First-principles data

MACE-MPA-0 (machine-learned potential) gives a (100)-oriented MgHg4S5 surface (I-4m2, #119) (4.1 Å slab) a surface energy of 0.16 J/m².
PBEsol predicts that a neutral In vacancy (site 1 of 3) in In3GaO6 (R3) (40-atom cell, from the pure elements) has a formation energy of 8.22 eV.
revPBE+D3(BJ) predicts that the neutral point defect V_{In} in In2PAs (P-4m2, #115) (supercell of 32 atoms) (remark: doubtful) has a net spin moment of the cell of 0.000 μB and a largest spin moment on one atom of 0.000 μB.
PBE gives copper monoxide (CuO) (P4_2/mmc, #131) a lattice constant a of 2.952 Å and a lattice constant c of 5.161 Å.
HSE06@PBE gives the point defect Au_{Cd} in caesium cadmium fluoride (CsCdF3) (R-3m, #166) (+3% biaxial strain in the (111) plane (indexed on the ordered cell), 25% Au doping) (remark: doubtful) a theoretical widest gap near the Fermi level of 2.379 eV.
PBEsol gives tetragonal barium lead oxide a formation energy of -1.79 eV per atom.
PBE0@PBE predicts that a two-dimensional crystal of α-germanium(II) selenide (2-layer slab) has an ionization potential of 5.14 eV. Measurements on GeSe (orthorhombic layered, Pnma) find an ionisation energy of 5.48 eV (XPS).
HSEsol predicts that InGa2Al3P6 (P1, #1) has a theoretical band gap of 2.08 eV.